First-principles data

crystal; space group; functional; cell volume per atom [Å3/atom]; expt.
Cu3NiSe4; P-43m; TM; 18.9; -
rock salt AgBr; Fm-3m, #225; r2SCAN; 24.2; volume 24.07 Å³/atom (diffraction)
BiScO3; Pnma, #62; PET-OMAD-S (machine-learned potential); 12.9; BiScO3 (C2): volume 13.73 Å³/atom (diffraction)
Ru2BaO6; Pbam, #55; PBEsol; 12.6; -